With GGA-PBEsol, we obtain for ScIn₂AlN₄ (#47) a computed E_gap of 0.77 eV.

With GGA-PBEsol, we obtain for Li4MgGeO4 (C2/m) a computed E_gap of 0.40 eV.

Experiment gives ZnS (F-43m) a band gap of 3.6 eV (sphalerite). Calculations on sphalerite (zinc monosulfide) with B3LYP yield a computed E_gap of 3.63 eV.

With GGA-PBE, we obtain for Nb2WMo (Cmm2) (+0.8% uniaxial strain along [100]) a computed E_gap of 0.00 eV.

In experiments on unstrained PbSe (Fm-3m), the band gap is 0.26 eV (295 K, optical absorption edge). Calculations on rock-salt lead monoselenide (uniaxially strained by -0.8% along [110]) with GGA-PBEsol (remark: doubtful: the gap is so narrow that the bands may be crossed or inverted) yield a computed E_gap of 0.10 eV.

Calculations on I-AuBr (I41/amd) with r2SCAN+D4 yield a computed E_gap of 2.12 eV.

Calculations on BaZr₃O₆ (#155) (at 15 GPa) with r²SCAN yield a computed E_gap of 0.00 eV.

With HSE06@PBE, we obtain for Bi3SbSe3Te3 (Cm) (+1% biaxial strain in the (001) plane) a computed E_gap of 0.89 eV.

Calculations on Sc₂InGaN₄ (#47) with GW (G0W0 from PBE) yield a computed E_gap of 0.78 eV.

Calculations on InVN₂Cl₂ (#8) (-3% (100) biaxial strain) with HSE yield a computed E_gap of 2.69 eV.

With HSE06@PBE, we obtain for LiGeTaO₅ (#15) (uniaxially strained by +1.2% along [010]) a computed E_gap of 5.79 eV.

Calculations on SrGeTeO₆ (#149) with r²SCAN yield a computed E_gap of 3.97 eV.

With LDA (VWN), we obtain for MoZr₂N₃ (#164) (keeping the HfZr₂N₃ lattice) a computed E_gap of 0.00 eV.

With HSE06@PBE, we obtain for lithium hexafluoroarsenate(V) (#148) a computed E_gap of 7.44 eV.

Calculations on MgZnTe2 (Cm) (Cm order with 54% unlike pairs) with DFT-LDA yield a computed E_gap of 1.44 eV.

Calculations on K₂Zn₆O₇ (#136) (-2.4% (001) biaxial strain) with HSE06@PBE yield a computed E_gap of 2.66 eV.

Experimentally, Si3N4 (c (cubic), Fd-3m) has a band gap of 4.8 eV. Calculations on β-trisilicon tetranitride (#176) (starting from the P63 structure) with PBE0@PBE yield a computed E_gap of 6.42 eV.

Experimentally, MoO3 (Pnma) has a band gap of 2.9 eV (direct). With PBE0, we obtain for beta′-MoO3 (P21/c) a computed E_gap of 3.24 eV.

With HSE, we obtain for Ge₃Hf₃N₈ (#6) a computed E_gap of 2.73 eV.

Calculations on PbHgSSe (P4/mmm) with AM05 yield a computed E_gap of 0.00 eV.

Experiment gives unstrained SnGa4Se7 (monoclinic, Pc) a band gap of 2.55 eV (single crystal). Calculations on SnGa4Se7 (Pc) (+1% uniaxial strain along [001], other dimensions held) with GLLB-SC yield a computed E_gap of 2.76 eV.

Experiment gives CuI (F-43m) a band gap of 2.95 eV (298 K). Calculations on gamma-copper monoiodide with GGA-PBE yield a computed E_gap of 1.06 eV.

With GGA-PBE, we obtain for a 2D slab of WMo₂S₆ (biaxially strained in plane by +2.4%) a computed E_gap of 1.10 eV.

With revPBE, we obtain for Mo₄FeCoB₄ (#83) (-1% (110) biaxial strain) a computed E_gap of 0.00 eV.

In the lab, SiO2 (quartz, P3121) shows a band gap of 9.0 eV (approximate). Calculations on SiO2 (Ima2) with HSE06@PBE yield a computed E_gap of 7.35 eV.

Calculations on a sheet of WS2 (+2% uniaxial strain in its plane, at right angles to a shortest lattice vector) with GFN1-xTB (tight binding) yield a computed E_gap of 2.00 eV.

With HSE06@PBE, we obtain for GeSi₂O₆ (#21) (+0.5% (001) biaxial strain) a computed E_gap of 6.71 eV.

With HSE06@PBE, we obtain for W₃MoSe₈ (#25) (uniaxially strained by +0.8% along [100]) a computed E_gap of 1.34 eV.

With HSE06@PBE, we obtain for InZnSiN₃ (#9) (-1.2% (001) biaxial strain) a computed E_gap of 2.89 eV.

With GGA-PBEsol, we obtain for Sb₂POCl (#129) a computed E_gap of 0.00 eV.

Experimentally, unstrained Mg2SiO4 (forsterite, Pnma) has a band gap of 8.4 eV (single crystal). Calculations on alpha-dimagnesium silicate (+1.6% [100] uniaxial strain, lateral dimensions fixed) with r²SCAN yield a computed E_gap of 5.59 eV.

With DFT-LDA, we obtain for WMo (#65) (+4.5% (010) biaxial strain) a computed E_gap of 0.00 eV.